First-principles data

compound & symmetry & system & method & atomic volume [Å3/atom] & lab value \\
\hline
B2 RuAl & Pm-3m & - & SevenNet-l3i5 (machine-learned potential) & 13.6 & volume = 13.39 Å³/atom (diffraction) \\
pyrite-type silicon dioxide & - & at 8 GPa & PET-OMAD-S (machine-learned potential) & 7.2 & SiO2 (P3221) at ambient pressure: volume = 12.56 Å³/atom (diffraction) \\
Sr2AlTaO6 & P4/mmm & at 2 GPa & MACE-MPA-0 (machine-learned potential) & 12.3 & - \\
trigonal SnCd$_5$S$_5$Se & P3m1 & at 0.5 GPa & DFT-r2SCAN & 27.0 & - \\
trigonal Ga$_2$ScBN$_4$ & P3m1 & - & PET-MAD-S 1.6 (machine-learned potential) & 10.9 & - \\
cadmium telluride (CdTe) & - & - & DFT (LDA) & 32.5 & volume = 34.01 Å³/atom (diffraction) \\
rutile titania & P4$_2$/mnm & -0.8% uniaxial strain along [001] & DFT-PBE & 10.7 & unstrained TiO2 (P42/mnm): volume = 10.41 Å³/atom (diffraction) \\
1T-nickel ditelluride & - & - & SevenNet-0 (machine-learned potential) & 23.2 & volume = 22.94 Å³/atom (diffraction) \\
KHF2 & I4/mcm & +2.4% biaxial strain in the (110) plane & PET-OMAD-S (machine-learned potential) & 13.9 & unstrained KHF2 (I4/mcm): volume = 13.68 Å³/atom (diffraction) \\
orthorhombic W$_2$Ta & Fmmm & +1.5% biaxial strain in the (001) plane & SevenNet-0 (machine-learned potential) & 17.0 & - \\
PbGe4Se3Te2 & R3m & +2.4% biaxial strain in the (0001) plane & DFT (LDA) & 24.7 & - \\
rhombohedral ZnSc$_2$O$_4$ & R3m & - & MACE-MPA-0 (machine-learned potential) & 12.6 & - \\
cubic NbVK$_2$O$_6$ & Fm$\bar{3}$m & - & MACE-MPA-0 (machine-learned potential) & 12.4 & - \\
trigonal Sn$_3$C$_2$Ge & P3m1 & at 6 GPa & r2SCAN+rVV10 & 18.4 & - \\
trigonal Co$_5$Ir$_5$Ru$_2$ & P3m1 & -1.5% biaxial strain in the (0001) plane & DFT-PBEsol & 12.3 & - \\
monoclinic Cu$_3$InO$_2$ & P2 & - & PET-MAD-S 1.6 (machine-learned potential) & 15.2 & - \\